Calculated properties

Compound; Space group; System; Theory; Remark; Result; experimental value
RuNi2Si6; Immm; (110) surface, 6.3 Å film; RPBE; -; calculated electronic band gap 0.0 eV; -
InAlP2 (100); P-4m2, #115; 10.0 Å thick film; HSE06@PBE; -; calculated electronic band gap 1.6 eV; In0.5Al0.5P (zincblende random alloy, F-43m): smallest direct gap = 2.6 eV (film, low-temperature optical absorption)
MoSTe; -; atomically thin sheet; r²SCAN+rVV10; -; average in-plane Young's modulus Y_2D 108.5 N/m; -
ScAl2N3; P63mc; neutral N vacancy (next to 4 Al), 48-atom cell; r²SCAN+rVV10; doubtful; "total spin moment per cell 0.184 Bohr magnetons; maximum spin magnetic moment on a single atom 0.012 Bohr magnetons"; -
NiIn2; I4/mcm, #140; Au(Ni), 1 of 8 replaced; DFT-PBEsol; -; substitutional energy 0.1 eV; -
cubic BaCl2; Fm-3m; -; DFT-PBE; -; "cell length a 7.387 angstrom; mass density 3.431 g cm⁻³; average nearest-neighbour interatomic distance 3.199 angstrom; smallest interatomic separation 3.199 angstrom"; "a = 7.34 Å (fluorite); BaCl2 (orthorhombic, Pnma): density = 3.91 g/cm³"
Ga2AlN3; P3m1, #156; neutral V(Al) (site 1 of 2), 36-atom supercell; HSE06@PBE; -; "calculated width of the largest electronic gap close to E_F 1.355 eV; calculated highest occupied to lowest unoccupied eigenvalue gap 0.578 eV; total spin moment per cell 2.998 Bohr magnetons; maximum spin magnetic moment on a single atom 0.249 Bohr magnetons"; Ga2AlN3 (alloy, P63mc): band gap = 4.09 eV (film, photoluminescence peak)
Si2CGe; P3m1, #156; neutral V(C) (site 1 of 2), 32-atom supercell; GFN1-xTB (tight binding); -; near-Fermi-level density of states (DOS, window half-width ≈ 0.4 eV) 0.161 states/eV per atom; -
CdHg4S5 (100); Imm2, #44; 6.2 Å thick film; DFT-r2SCAN; -; specific surface energy 0.3 J m⁻²; -
TaNb2C3 (001); I4/mmm, #139; 20.2 Å thick film; DFT-r2SCAN; -; work function 3.6 eV; -
WSiC2; P3m1; neutral W vacancy (site 2 of 3), 48-atom cell, from the pure elements; DFT-r2SCAN; -; E_form 2.4 eV; -
TiZrN2; P4/mmm; neutral Ti vacancy, 32-atom cell; DFT (LDA); -; near-Fermi-level density of states (DOS, window half-width ≈ 0.4 eV) 0.408 states/eV per atom; -
Na4Ag4SeSTe2; I4mm, #107; neutral Se(Ag), 24-atom supercell; LAK; -; calculated highest occupied to lowest unoccupied eigenvalue gap 0.000 eV; -
Ca3MgSi2; Pn-3m; -; PBE0; -; calculated electronic band gap 1.2 eV; -
NiSi2 (0001); P-3m1, #164; 21.2 Å thick film; revPBE; -; work function 5.3 eV; NiSi2 (Fm-3m): work function = 5.03 eV
HfTi2VO8; Cmm2; Ga substituting for Ti (site 2 of 2), 1 in 4; DFT-PBEsol; -; substitutional energy 3.5 eV; -
NiTeSe (11-20); P3m1, #156; 3.7 Å thick film; DFT (LDA); -; E_vac − E_VBM 4.6 eV; -
rock salt KF; -; -; PBE+D3; -; V/N 20 A^3/atom; volume = 19.11 Å³/atom (diffraction)
L12 NaPb3; -; -; revPBE+D3(BJ); -; calculated electronic band gap 0.0 eV; band gap = 0 eV (cubic, a metal, no gap)
2H-WSSe; P63mc; sheet, 1 layer; PBE+D3(BJ); -; "average nearest-neighbour interatomic distance 2.455 angstrom; out-of-plane distance between the outermost atoms 3.264 angstrom; cell length a 3.220 angstrom"; -
Bi3SbSeTe5 (010); Cm, #8; 4.3 Å thick film; optB88-vdW; -; calculated electronic band gap 1.2 eV; -
Y2GaSn2As; Amm2; (010) surface, 8.8 Å film; DFT-PBEsol; -; near-Fermi-level density of states (DOS, window half-width ≈ 0.2 eV) 0.451 states/eV per atom; -
Li4Na2HgPb; P4/mmm; neutral Na-on-Pb antisite, 32-atom cell; DFT-r2SCAN; -; near-Fermi-level density of states (DOS, window half-width ≈ 0.4 eV) 0.368 states/eV per atom; -
Pt3Zn2Ni; C2/m, #12; -; MACE-MPA-0 (machine-learned potential); -; bulk modulus B 184 GPa; -
PtNiGeSi (100); Pmn21, #31; 3.5 Å thick film; DFT (LDA); -; work function 5.0 eV; -
In2Ga3AlP6; C2; -; PBE+D3; doubtful: it includes the strain energy of another functional's geometry; ΔH_f -0.4 eV atom⁻¹; -
GaAlO3; R32, #155; -; MACE-MPA-0 (machine-learned potential); -; V/N 9 A^3/atom; -
hcp Ni; -; -; DFT-PBE; -; V/N 11 A^3/atom; Ni (Fm-3m): volume = 10.94 Å³/atom (diffraction)
Bi2InSbS2Te4; Pm, #6; -; PBE+D3(BJ); -; V/N 29 A^3/atom; -
PdNiGe2 (100); Pmn21, #31; 7.1 Å thick film; DFT (LDA); -; work function 4.8 eV; -
Ga2ScAlSe6; R3, #146; -; PET-MAD-S 1.6+D3(BJ) (machine-learned potential); -; Debye characteristic temperature from elastic data 250.2 K; -
CsKAgBiI5Br; Imm2, #44; -; WC; doubtful: it includes the strain energy of another functional's geometry; formation energy referenced to the F-43m phases of CsKAgBiBr6 and CsKAgBiI6 3.362 meV/atom; -